First-principles data

ZnRhF6 in R-3 was studied in CHGNet 0.3.0 (machine-learned potential), where its wavenumber of the lowest-lying optical phonon at the Brillouin zone centre (negative if imaginary) equals 122.5 cm⁻¹.
Within HSE06+D3, Bi2STeCl2 in P3m1 is found to have a theoretical lowest direct bandgap of 1.704 eV.
Cs2PbCl2At2 in I4/mmm (at 1.5 GPa) was studied in BEEF-vdW, where its wavenumber of the lowest-lying optical phonon at the Brillouin zone centre (negative if imaginary) equals 22.25 cm⁻¹.
Within DFT (r2SCAN), Bi3Tl3Se2STe3 in Cm is found to have a hole conductivity effective mass (directional harmonic mean) of 0.229 m₀.
PbSnS2 in Amm2 was studied in r²SCAN+rVV10+SOC, where its formation energy from the elements equals -0.58 eV/atom.
Within hybrid DFT (HSE06), La2AgCu3 in Pmm2 is found to have a theoretical bandgap of 0.00 eV.
Within DFT (PBEsol), Hf3ZrRu4Sb4 in P-43m is found to have a formation energy from the elements of -0.53 eV/atom.
ZnY3N in Pm-3m was studied in DFT (r2SCAN), where its wavenumber of the lowest-lying optical phonon at the Brillouin zone centre (negative if imaginary) equals 96.11 cm⁻¹.
Ga4AsBi3 in I-42m was studied in DFT (PBEsol), where its formation energy from the elements equals -0.02 eV/atom.
Within hybrid DFT (HSE06), Zn3SeTe2 in Imm2 is found to have a theoretical lowest direct bandgap of 2.052 eV and a hole conductivity effective mass (directional harmonic mean) of 0.268 m₀.
Ir10CoNi in I4/mmm was studied in DFT (PBEsol) (remark: without LO-TO splitting), where its ω_max(Γ) equals 256 cm⁻¹.
Within hybrid DFT (HSE06), Sc2InAlN4 in C2/m (-2.4% uniaxial strain along [100], other dimensions held) is found to have a theoretical lowest direct bandgap of 3.069 eV.
Within DFT (r2SCAN), Be2Zn2SeS3 in C2 (remark: without LO-TO splitting) is found to have an ω_max(Γ) of 548 cm⁻¹.
Within DFT (PBEsol), NiCuSb2 in P-3m1 (-2% biaxial strain in the (11-20) plane) is found to have a density of states N(E) averaged over approximately EF ± 0.2 eV of 0.377 states/eV per atom, an average band velocity magnitude at EF of 7.358 10⁵ m/s, a strain-induced change in total energy of 8.008 meV per atom and a half-trace of the in-plane stress tensor (compression negative) of -3.698 GPa.
Within DFT (r2SCAN), Mg4SSe3 in Pm-3m (-1% uniaxial strain along [001]) is found to have a cell volume per atom of 19.6 Å3/atom.
KNaCu2Te2 in P-3m1 was studied in DFT (r2SCAN), where its cell volume per atom equals 26.1 Å3/atom.
Within PET-OMAD-S (machine-learned potential), VMo in P4/mmm (3 + 3 superlattice) is found to have a cell volume per atom of 14.1 Å3/atom.
SrCa2NAs in P4/mmm was studied in DFT (r2SCAN), where its average electron effective mass equals 0.20 m₀.
fergusonite lutetium tantalate in C2/c (-1.6% biaxial strain in the (001) plane) was studied in DFT (PBEsol), where its static εr equals 19.1. Experimentally, unstrained LuTaO4 (M'-type fergusonite, P2/a, P2/c) has a static permittivity of 16.2 (ceramic, 300 K, infrared reflectivity fit).
TiRu7 in Fmm2 was studied in GFN1-xTB (tight binding) (remark: without LO-TO splitting), where its ω_max(Γ) equals 262 cm⁻¹.
GaIn2As2Sb in I-4m2 was studied in PET-OMAD-S (machine-learned potential), where its formation energy from the elements equals -0.15 eV/atom.
TaSiP2 in Amm2 was studied in hybrid DFT (HSE06), where its density of states N(E) averaged over approximately EF ± 0.2 eV equals 0.302 states/eV per atom and its average band velocity magnitude at EF equals 5.357 10⁵ m/s.
Within DFT (PBEsol), Cd3PbTe4 in Pmm2 (remark: without LO-TO splitting) is found to have an ω_max(Γ) of 148 cm⁻¹.
Zn6In2N in Fm-3m was studied in HISS (remark: without LO-TO splitting), where its ω_max(Γ) equals 248 cm⁻¹.
Within DFT (PBEsol), Al3B2N5 in R3m (remark: without LO-TO splitting) is found to have an ω_max(Γ) of 1168 cm⁻¹.
Hf3STe3Se2 in P1 was studied in DFT (LDA), where its density of states N(E) averaged over approximately EF ± 0.4 eV equals 0.174 states/eV per atom.
Within vdW-DF-C09, Ti4WMo3C4 in R3m (remark: doubtful: it includes the strain energy of another functional's geometry) is found to have a formation energy from the elements of -0.46 eV/atom.
Within DFT (LDA), AgPtNiZn in I-4m2 (on the lattice of MgPtNiZn) is found to have a density of states N(E) averaged over approximately EF ± 0.2 eV of 0.510 states/eV per atom, an average band velocity magnitude at EF of 5.297 10⁵ m/s and a largest atomic spin magnetic moment of 0.000 μ_B.
Within DFT (PBEsol), SrCa5Sb3At3 in Cm (at 6 GPa) is found to have a cell volume per atom of 30.2 Å3/atom.
ScAlN2 in P4/mmm (at 4 GPa) was studied in DFT (r2SCAN), where its cell parameter a equals 3.033 Å, its c-axis length equals 4.300 Å, its density equals 4.197 g/cm³, its mean nearest-neighbour distance equals 2.144 Å, its distance from scandium to the closest atom in its first coordination shell equals 2.144 Å and its longest center-to-vertex distance in the Sc coordination polyhedron equals 2.150 Å.
SrCaCdGa in F-43m was studied in DFT (LDA), where its theoretical bandgap equals 0.00 eV.
Within BLYP, aluminium niobate (AlNbO4) in F-43m is found to have a compression modulus of 88 GPa.